- CoHfO3 in R-3: DFT-r2SCAN (remark: doubtful) hole mass (harmonic mean over directions) 6.085 m_e
- ordered Zr0.25Ti0.75WSi2 in Pm: DFT-PBE volume 14.9 Å³/atom
- ordered PtS0.5Se0.25Te1.25 in P3m1: HSEsol calculated band gap 0.00 eV
- ZnMgAsF in P3m1, external pressure of 2 GPa: PBE+D3(BJ) calculated smallest direct gap 1.085 eV
- BiAlPd6 in P4/mmm, uniaxially strained by -1.5% along [001], zero transverse strain: DFT-PBEsol mean distance to the nearest neighbour 2.718 Å, shortest distance from Bi to its first shell of neighbours 2.805 Å, longest distance from Bi to its first shell of neighbours 2.865 Å
- SnPbBr6 in R3: PBE+D3 electron effective mass 1.35 m_e
- ordered HfGe0.5Si0.5O4 in I-4, +1.6% (001) biaxial strain, out-of-plane dimension fixed: DFT-PBEsol calculated band gap 4.29 eV
- zirconium silicate in P-421m: DFT-PBEsol formation energy -3.00 eV/atom [measured: ZrSiO4 (phase not stated): formation enthalpy -2022.1 kJ/mol (298 K)]
- FePS3 in C2/m, +1.2% biaxial strain in the (001) plane: DFT-HSE06 (remark: not the ground state) magnetic moment 0.00 μB/atom
- titanium diselenide in P42/nmc: DFT-r2SCAN volume 21.4 Å³/atom [measured: TiSe2 (P-3m1): volume 21.80 Å³/atom (diffraction)]
- ordered CsTlBr1.5Cl1.5 in Fmm2, uniaxially strained by +1.6% along [010], zero transverse strain: DFT-r2SCAN mean distance to the nearest neighbour 2.964 Å, shortest distance from Cl to its first shell of neighbours 2.613 Å, longest distance from Cl to its first shell of neighbours 2.984 Å
- PbCdSSe in P63mc, -2.25% uniaxial strain along [0001]: DFT-PBE calculated band gap 1.10 eV
- TiCrCN in Cm: r2SCAN+rVV10 magnetic moment 0.00 μB/atom
- MnFeCo3Ni3 in P-4m2: WC density of states within about 0.2 eV of the Fermi level 1.167 states/eV per atom, spin polarisation near the Fermi level 4.24 %, largest spin moment on one atom 2.604 μB
- SnZrBa2O6 in P4/mmm: DFT-PBEsol volume 14.4 Å³/atom
- CdHgSSe in R3m, +1.6% uniaxial strain along [0001]: DFT-PBEsol calculated band gap 0.00 eV